First-principles data

| Compound | Space group | Case | Functional | Remark | Result | lab value |
|---|---|---|---|---|---|---|
| Ga3Co2 | P-3m1 | - | DFT-HSE06 | - | D(E) averaged from about 0.4 eV below to about 0.4 eV above EF 0.542 states/eV per atom | - |
| Sn2V | P6422 | (0001) face, 9.7 Å thin film | DFT-r2SCAN | doubtful | surface formation energy 0.63 J m⁻² | - |
| Mg6In2Ga | P-62m | (10-10) surface, 20.8 Å film | PET-OMat-S (machine-learned potential) | - | surface formation energy 0.57 J m⁻² | - |
| ZnMg3Ca | P21/m | (010) face, 8.5 Å thin film | HSEsol | doubtful | D(E) averaged from about 0.2 eV below to about 0.2 eV above EF 0.374 states/eV per atom | - |
| A15 Ta3Au | Pm-3n | - | DFT-HSE06 | - | volume per atom 17.7 Å³ per atom | volume = 17.78 Å³/atom (diffraction) |
| Sn2CaS4 | Ama2 | neutral sulfur-site vacancy (V_S) (3-fold site), supercell of 28 atoms | RS-DDH | - | theoretical largest energy gap near the Fermi level 1.946 eV; theoretical E_LUMO − E_HOMO 1.946 eV | - |
| Co2IrNi3W2 | Pm | - | DFT-PBEsol | - | volume per atom 11.9 Å³ per atom | - |
| MnAsS4 | - | neutral arsenic on the sulfur site (As_S) (next to 1 As and 2 Mn) in a sheet, supercell of 36 atoms | DFT-PBEsol | - | D(E) averaged from about 0.4 eV below to about 0.4 eV above EF 0.255 states/eV per atom; degree of spin polarisation around EF -37.14 %; total spin magnetic moment of the cell 12.97 μB; maximum site-projected spin moment 2.413 μB | - |